Task: estimate the DFT-r2SCAN result for trigonal Y2Pd12Si7 [#147].
Answer: atomic volume 15.6 Å^3/atom

Q: What does r2SCAN+rVV10 give for KSnBr3 [Cmcm]?
A: The atomic volume is 32.9 Å^3/atom.

Task: estimate the DFT-r2SCAN result for triclinic Ni6Ir2Ga [#2].
Answer: atomic volume 11.8 Å^3/atom

Q: What does DFT-r2SCAN give for orthorhombic ScCuAl [#74]?
A: The atomic volume is 16.2 Å^3/atom.

Q: What does DFT-r2SCAN give for cubic Ti7NbN8 [#225]?
A: The atomic volume is 9.7 Å^3/atom.

Task: estimate the DFT-r2SCAN result for monoclinic MgMn10N8 [#12].
Answer: atomic volume 10.3 Å^3/atom

Q: What does r2SCAN+U give for monoclinic KCo(SeO4)2 [#12]?
A: The atomic volume is 14.7 Å^3/atom.

Task: estimate the DFT-r2SCAN result for Mg2GeS4 [I-42m].
Answer: atomic volume 24.1 Å^3/atom

Q: What does DFT-r2SCAN give for orthorhombic Cd2SiAs4 [#62]?
A: The atomic volume is 24.2 Å^3/atom.

Q: What does DFT-r2SCAN give for orthorhombic NH4Li2Be2F7 [#62]?
A: The atomic volume is 9.1 Å^3/atom.
Experiment gives NH4Li2Be2F7 (Pnma) a volume of 9.50 Å³/atom (293 K, diffraction).

Task: estimate the DFT-r2SCAN result for SrEuSi [Pnma].
Answer: atomic volume 31.5 Å^3/atom

Task: estimate the DFT-r2SCAN result for cubic YFe4As12 [#204].
Answer: atomic volume 16.7 Å^3/atom